{"formula": "trigonal AgSn", "sg": "P-3m1, No. 164", "xc": "r2SCAN", "electronic DOS in a window of about ±0.2 eV centered on the Fermi energy [states/eV per atom]": 0.426}
{"formula": "hexagonal VNb2N3", "sg": "P-6m2, No. 187", "case": "on the lattice of TaNb2N3", "xc": "PBEsol", "remark": "doubtful", "electronic DOS in a window of about ±0.2 eV centered on the Fermi energy [states/eV per atom]": 0.136}
{"formula": "B2 RuGa", "xc": "LDA", "electronic DOS in a window of about ±0.2 eV centered on the Fermi energy [states/eV per atom]": 0.902, "avg. Fermi velocity vF [10⁵ m/s]": 4.780}
{"formula": "Rb", "sg": "Im-3m", "case": "-0.8% biaxial strain in the (001) plane", "xc": "PBEsol", "electronic DOS in a window of about ±0.2 eV centered on the Fermi energy [states/eV per atom]": 0.891, "avg. Fermi velocity vF [10⁵ m/s]": 7.317, "orientationally averaged unscreened plasma frequency [eV]": 3.788, "Drude ħω_p (ab-plane component) [eV]": 3.790, "ωp ∥ c [eV]": 3.783, "orientationally averaged ρλ figure of merit [10⁻¹⁶ Ω m²]": 25.04, "lab value": "unstrained Rb (Im-3m): plasma energy 3.65 eV (from optical plasma edge, core polarisation neglected)"}
{"formula": "tetragonal TiNbCN", "sg": "P4/mmm, No. 123", "xc": "PBE", "electronic DOS in a window of about ±0.2 eV centered on the Fermi energy [states/eV per atom]": 0.395, "avg. Fermi velocity vF [10⁵ m/s]": 6.990}
{"formula": "tetragonal NiRuAl2", "sg": "P4/mmm, No. 123", "xc": "r2SCAN", "electronic DOS in a window of about ±0.2 eV centered on the Fermi energy [states/eV per atom]": 0.329, "avg. Fermi velocity vF [10⁵ m/s]": 5.562}
{"formula": "NiSi2", "sg": "Fm-3m", "xc": "PBE", "electronic DOS in a window of about ±0.2 eV centered on the Fermi energy [states/eV per atom]": 0.298, "avg. Fermi velocity vF [10⁵ m/s]": 6.908, "orientationally averaged unscreened plasma frequency [eV]": 5.691, "orientationally averaged ρλ figure of merit [10⁻¹⁶ Ω m²]": 12.39, "lab value": "plasma energy 4.6 eV (Drude fit to optical constants)"}
{"formula": "beta-Sn", "sg": "I41/amd", "case": "+3% biaxial strain in the (001) plane", "xc": "PBE", "electronic DOS in a window of about ±0.2 eV centered on the Fermi energy [states/eV per atom]": 0.534, "avg. Fermi velocity vF [10⁵ m/s]": 12.14, "strain energy [meV/atom]": 13.42, "average of the two in-plane principal stresses (tension taken as positive) [GPa]": 2.460, "orientationally averaged unscreened plasma frequency [eV]": 8.864, "Drude ħω_p (ab-plane component) [eV]": 9.194}
{"formula": "Ni2B", "sg": "I4/mcm", "xc": "PBEsol", "electronic DOS in a window of about ±0.2 eV centered on the Fermi energy [states/eV per atom]": 0.604, "Voigt–Reuss–Hill shear modulus [GPa]": 112.5, "modulus of elasticity (Hill average) [GPa]": 297.6, "C11 [GPa]": 444.4, "C12 [GPa]": 232.2, "C13 [GPa]": 189.7}
{"formula": "cubic SrCd", "sg": "Pm-3m, No. 221", "xc": "PBE", "electronic DOS in a window of about ±0.2 eV centered on the Fermi energy [states/eV per atom]": 0.750, "avg. Fermi velocity vF [10⁵ m/s]": 5.533, "Voigt–Reuss–Hill shear modulus [GPa]": 15.91, "modulus of elasticity (Hill average) [GPa]": 39.32, "C11 [GPa]": 39.99, "C12 [GPa]": 17.25}
{"formula": "cubic Sc3InB", "sg": "Pm-3m, No. 221", "case": "on the lattice of Sc3InN", "xc": "PBE", "electronic DOS in a window of about ±0.2 eV centered on the Fermi energy [states/eV per atom]": 0.930}
{"formula": "rhombohedral ordered Zr0.5Ti0.5N", "sg": "R-3m, No. 166", "xc": "PBEsol", "electronic DOS in a window of about ±0.2 eV centered on the Fermi energy [states/eV per atom]": 0.388, "avg. Fermi velocity vF [10⁵ m/s]": 6.860, "Voigt–Reuss–Hill shear modulus [GPa]": 170.2, "modulus of elasticity (Hill average) [GPa]": 423.5, "C11 [GPa]": 480.2, "C12 [GPa]": 143.4}
{"formula": "Pt3Ni2", "sg": "P-3m1", "xc": "vdW-DF2", "electronic DOS in a window of about ±0.2 eV centered on the Fermi energy [states/eV per atom]": 2.274}
{"formula": "perovskite Ti3AlC", "case": "-1.5% biaxial strain in the (001) plane", "xc": "r2SCAN+rVV10", "electronic DOS in a window of about ±0.2 eV centered on the Fermi energy [states/eV per atom]": 0.555, "strain energy [meV/atom]": 8.180, "average of the two in-plane principal stresses (tension taken as positive) [GPa]": -6.225}
{"formula": "trigonal SrCu2Sb2", "sg": "P-3m1, No. 164", "xc": "PBE+D3(BJ)", "electronic DOS in a window of about ±0.2 eV centered on the Fermi energy [states/eV per atom]": 0.424}
{"formula": "MgCu2", "sg": "P6/mmm", "xc": "LDA (VWN)", "electronic DOS in a window of about ±0.2 eV centered on the Fermi energy [states/eV per atom]": 0.336, "avg. Fermi velocity vF [10⁵ m/s]": 10.35}